Calculated properties

[PBE] beta-PdCu(110) surface, 6.3 Å film: calculated energy band gap = 0.00 eV; vs lab value: bulk PdCu (Pm-3m): band gap = 0 eV (metallic, no gap)
[PBE+D3(BJ)] Cu3Al2 in C2/m: calculated energy band gap = 0.00 eV; vs lab value: Cu3Al2 (δ): band gap = 0 eV (metallic, no gap)
[PBE0@PBE] β-Si3N4 in P63/m, (0001) surface, 7.3 Å film: calculated energy band gap = 4.10 eV; vs lab value: bulk Si3N4 (amorphous): band gap = 5.0 eV (298 K)
[LDA] Ni2GeSi in Pmn21, (100) surface, 8.4 Å film: calculated energy band gap = 0.00 eV
[HSE06] monoclinic MgMnS2(010) surface in #8, 3.6 Å film (remark: not the ground state): calculated energy band gap = 2.30 eV
[PBE] orthorhombic ordered Ge0.5Si0.5O2(100) surface in #31, 5.6 Å film: calculated energy band gap = 2.81 eV
[r2SCAN] YPtSb in F-43m, (110) surface, 6.9 Å film: calculated energy band gap = 0.00 eV; vs lab value: bulk YPtSb (F-43m): band gap = 0.16 eV (high-temperature resistivity)
[revPBE] HfO2 in Pca21, (100) surface, 10.4 Å film (remark: doubtful: the cells may differ in a second way, such as a distortion that only some of them made, so their differences needn't come from the stated change): calculated energy band gap = 4.13 eV; vs lab value: bulk HfO2 (phase not stated): band gap = 6.0 eV
[PBE+D3(BJ)] defect stannite zinc indium selenide: calculated energy band gap = 0.83 eV; vs lab value: ZnIn2Se4 (I-42m): band gap = 1.82 eV (film, 293 K, optical absorption)
[HSE06@PBE] trigonal MgZn2O3 in #156: calculated energy band gap = 3.16 eV; vs lab value: MgZn2O3 (alloy, P63mc): band gap = 3.99 eV (film, optical transmission)
[r2SCAN] WTiC2 in R-3m: calculated energy band gap = 0.00 eV
[LDA (VWN)] YAlO3 in P3m1: calculated energy band gap = 2.74 eV
[PBE] MgAgAs-type YAuPb: calculated energy band gap = 0.00 eV
[HSE06+D3(BJ)] triclinic InGa4As2P3 in #1: calculated energy band gap = 1.96 eV
[HSE06@PBE] trigonal ordered AlAs0.5Sb0.5 in #156: calculated energy band gap = 0.86 eV
[PBEsol] orthorhombic Ta2O5 (tantalum pentoxide) in #65, (010)-oriented surface, 6.5 Å film: calculated energy band gap = 1.88 eV; vs lab value: bulk Ta2O5 (phase not stated): band gap = 4.0 eV